DFT results

According to r2SCAN meta-GGA, OsNbB (P-62m, No. 189) has an average volume per atom of 12.3 Å^3/atom. According to r²SCAN+U, VZrO4 (Cmmm, No. 65) has a magnetic moment per atom of 0.00 μ_B/atom. At the PBE+D3 level, POI3 (Pnma, No. 62) shows a magnetic moment per atom of 0.00 μ_B/atom. At the r²SCAN+D4 level, HgI2 (Cmc21) shows a calculated lowest direct bandgap of 2.50 eV. Measurements on HgI2 (tetragonal, P42/nmc) find a band gap of 2.13 eV (300 K, direct). At the r2SCAN meta-GGA level, AgBI4 (I-4, No. 82) shows a formation enthalpy of -0.16 eV/atom. According to r²SCANh, LiBeB3N4 (P-6m2) has an average volume per atom of 9.5 Å^3/atom. According to HSEsol, AuRb (Pm-3m, No. 221) has a calculated energy band gap of 0.17 eV. According to r2SCAN meta-GGA, NbTbO4 (P2/c, No. 13) has a mass per unit volume of 5.87 g cm⁻³ and a decomposition energy ΔE_d (compound minus competing phases) of 127 meV/atom. At the HSE06 hybrid DFT level, NbScN2 (P6_3/mmc, No. 194) shows a calculated lowest direct bandgap of 0.42 eV. According to GGA-PBE, Li2TlSb (Fm-3m) has a magnetic moment per atom of 0.00 μ_B/atom. At the r²SCAN+D4 level, NbSeI3 (C2/c, No. 15) shows a mass per unit volume of 5.28 g cm⁻³ and a decomposition energy ΔE_d (compound minus competing phases) of 2 meV/atom. At the r²SCAN linear response level, KLaCuO2(CO3) (P4bm) shows a magnon bandwidth from linear-response theory of 368 meV, a Curie-Weiss temperature from linear response of -297 K and a spin-wave speed c from linear-response exchange parameters of 113.2 km/s. According to r2SCAN meta-GGA, MnS (P4/nmm, No. 129) has an average volume per atom of 21.0 Å^3/atom. Measurements on MnS (F-43m) find a volume of 21.95 Å³/atom (diffraction). At the HSE06 hybrid DFT level, ordered MoTe1.4Se0.6 (Cm, No. 8) shows a calculated lowest direct bandgap of 1.53 eV. According to HSE06 hybrid DFT, Ba2LaSbO6 (C2/m) has a calculated energy band gap of 5.81 eV. At the r²SCAN+rVV10 level, CsRbCl2 (Pmma) shows a formation enthalpy of -2.30 eV/atom. According to r²SCAN+U, OsCrCeO6 (Pna2_1, No. 33) has a magnetic moment per atom of 0.00 μ_B/atom. According to r²SCAN+rVV10, Co2NCl (Pna2_1, No. 33) has a calculated lowest direct bandgap of 0.40 eV. At the HSE06 hybrid DFT level, NbOsSb (F-43m) shows a calculated energy band gap of 0.92 eV. At the GGA-PBE level, EuPt4B (P6/mmm) shows a modulus of rigidity of 54 GPa and a tensile modulus of 147 GPa. According to r2SCAN meta-GGA, FeCu3F6 (P-31m, No. 162) has a formation enthalpy of -1.72 eV/atom. At the r²SCAN+rVV10 level, BeRb2Cs2P2 (R-3m, No. 166) shows a formation enthalpy of -0.50 eV/atom. According to a learned potential, harmonic, on a structure that the potential relaxed and DFT didn't, AlRbSiS4 (I-4, No. 82) (element: Rb) has a minimum optical mode frequency at Γ from a machine-learning force field (MLFF, imaginary modes negative) of -33 cm⁻¹, an ω_max(Γ) (MLIP, no LO-TO splitting) of 589 cm⁻¹, a lowest phonon frequency at cell-doubling wavevectors from a machine-learning potential (negative if imaginary) of -29 cm⁻¹, a MLIP minimum phonon frequency ω_min (negative if imaginary, otherwise 0) of -33 cm⁻¹ and a MLIP maximum phonon frequency of 601 cm⁻¹. According to r²SCAN+rVV10, BiBO3 (P3_2, No. 145) has an average volume per atom of 12.5 Å^3/atom. Measurements on BiBO3 (P21/c) find a volume of 13.07 Å³/atom (diffraction).